First-principles data

PbSnO3 (space group R-3)
functional: DFT-HSE06
remark: doubtful: it relaxed to a cell whose proportions differ from the given one's by over 8%
average volume per atom: 18.7 A^3/atom
experimental value: PbSnO3 (Fd-3m): volume 15.39 Å³/atom (diffraction)

lithium niobite (LiNbO2), -2.4% uniaxial strain along [11-20]
functional: SevenNet-0 (machine-learned potential)
average volume per atom: 9.8 A^3/atom
experimental value: unstrained LiNbO2 (P63/mmc): volume 9.66 Å³/atom (diffraction)

Nb5W2 (space group R-3m)
functional: HISS
average volume per atom: 17.2 A^3/atom

ZrV5 (space group Cmmm)
functional: BEEF-vdW
average volume per atom: 15.0 A^3/atom